Computed values

formula & space group & case & functional & volume [Å³ per atom] & lab value \\
\hline
YInAl$_2$N$_4$ & I-4 & +4.5% equibiaxial strain in (001) & PET-OMAD-S+D3(BJ) (machine-learned potential) & 12.9 & - \\
AuGeP & R3m & - & WC & 18.1 & - \\
AlB4N5 & R3m & - & GFN1-xTB (tight binding) & 6.9 & - \\
N & C2/c & at 6 GPa & rVV10 & 13.3 & - \\
Rh4Pt & I4/m & - & MACE-MPA-0 (machine-learned potential) & 14.4 & - \\
SiSn & Iba2 & - & DFT (r2SCAN) & 24.7 & - \\
Au$_2$BrI & P-42$_1$m & 2 GPa & HSE06+D3(BJ) & 26.8 & - \\
CsZn2 & Imma, orthorhombic & - & DFT (PBEsol) & 35.9 & - \\
Hf$_2$TiSiC$_4$ & P3m1 & 8 GPa & DFT (PBEsol) & 13.1 & - \\
MnInAl2 & I4/mmm & - & SevenNet-0 (machine-learned potential) & 16.6 & - \\
PbTe & P63/mmc & +2.4% biaxial strain in the (11-20) plane & DFT-LDA & 33.3 & unstrained PbTe (Fm-3m): volume 33.61 Å³/atom (298 K, diffraction) \\
GeSi2 & P-3m1 & at 2 GPa & DFT (r2SCAN) & 20.4 & - \\